Calculated properties

Formula	Space group	System	Functional	Remark	Result	measured
InTe	-	2D sheet	SCAN	-	ionization energy 5.6 eV	-
AlB2-type MoB<sub>2</sub>	-	-	revTPSS	-	computed band gap 0.0 eV	band gap 0 eV (hexagonal, metallic, no gap)
fluorite-type NiSi<sub>2</sub>	-	-	PBE	-	elastic constant C44 68.72 GPa	-
LiInO<sub>2</sub>	I4<sub>1</sub>/amd, #141	-1.5% biaxial strain in the (001) plane	MACE-MPA-0+D3(BJ) (machine-learned potential)	-	volume 11 Å³/atom	-
HfSiO<sub>4</sub>	P-4m2, #115	-	MACE-MPA-0 (machine-learned potential)	-	volume 11 Å³/atom	HfSiO4 (I41/amd): volume 10.73 Å³/atom (diffraction)
SnPbSi	C2/m, #12	-	LDA	-	lowest optical phonon at the zone centre (negative if imaginary) 14.74 cm⁻¹	-
La<sub>2</sub>NiGaSb<sub>4</sub>	P-4m2, #115	-	PET-OMat-S (machine-learned potential)	-	lowest optical phonon at the zone centre (negative if imaginary) -36.50 cm⁻¹	-
CdNi<sub>2</sub>Br<sub>6</sub>	-	2D sheet, +2% uniaxial strain in its plane, at right angles to a shortest lattice vector, other dimensions held	PBEsol	-	net magnetic moment 0.4 μB/atom	-
Sb2S2Te	I4/mmm	at 4.5 GPa	PBE+D3(BJ)	doubtful	density of states within about 0.2 eV of the Fermi level 0.108 states/eV per atom	-
GeHfO<sub>3</sub>	Amm2, #38	-	r2SCAN	-	volume 14 Å³/atom	-
Ge<sub>5</sub>Si	Imm2, #44	-	GFN1-xTB (tight binding)	without LO-TO splitting	highest zone-center phonon frequency 312 cm-1	-
ZrGeSi<sub>2</sub>O<sub>8</sub>	P3m1, #156	-	LDA	doubtful: it includes the strain energy of another functional's geometry	formation energy -2.7 eV/atom	-
Ga4AlN5	R3m	-	optB88-vdW	-	mean electron effective mass 0.17 m_e	-
In<sub>3</sub>GaP<sub>3</sub>Bi	Pmm2, #25	-	PET-MAD-S 1.6 (machine-learned potential)	-	lowest optical phonon at the zone centre (negative if imaginary) 41.55 cm⁻¹	-
Mg2GeSiO6	R3	-	PBEsol	-	mean electron effective mass 0.40 m_e	-
Cu<sub>2</sub>CoPtAl<sub>4</sub>	Cmmm, #65	-1% biaxial strain in the (100) plane	MACE-MPA-0 (machine-learned potential)	doubtful: it relaxed to a cell whose proportions differ from the given one's by over 8%	energy relative to the unstrained cell 0.653 meV/atom; mean in-plane stress, positive in tension -0.815 GPa	-